MgZn2SeTe2 in Imm2 | HSE06@PBE | theoretical energy gap: 2.1 eV
Co6PdPtSi8 in R3 | SevenNet-0 (machine-learned potential) | Debye temperature from elastic wave velocities: 415.3 K
β-FeB in Pnma, (001) surface, 4.0 Å film | r2SCAN | total magnetic moment per atom: 1.1 Bohr magnetons per atom
TiGeSi in C2/c | r2SCAN (remark: doubtful: it includes the strain energy of another functional's geometry) | formation energy: -0.4 eV atom⁻¹
W2GeSi3 in Amm2 | rVV10 | density of states within about 0.4 eV of the Fermi energy: 0.178 states/eV per atom
Janus SnSSe, ultrathin sheet, 4 monolayers | r2SCAN+rVV10 (remark: doubtful) | IP: 6.7 eV
delafossite InCuO2 in R-3m | MACE-MPA-0+D3(BJ) (machine-learned potential) | mean atomic volume: 14 Å³/atom [experiment: volume 13.60 Å³/atom (diffraction)]
In3AsSb2 in I-4m2 | PET-OMat-S (machine-learned potential) | mean atomic volume: 34 Å³/atom
calcium diiodide in Pnnm | r2SCAN | mean atomic volume: 42 Å³/atom
RuPtO4 in Cmmm | PBE | density of states within about 0.2 eV of the Fermi energy: 0.577 states/eV per atom | spin polarization near the Fermi level: 26.66 % | largest atomic spin magnetic moment: 0.334 μB
InGa2As3 in P3m1, (11-20) surface, film thickness 8.2 Å | PBEsol | surface energy σ: 0.6 J/m2
NbWO4 in P21/c | HSE06 | theoretical energy gap: 0.0 eV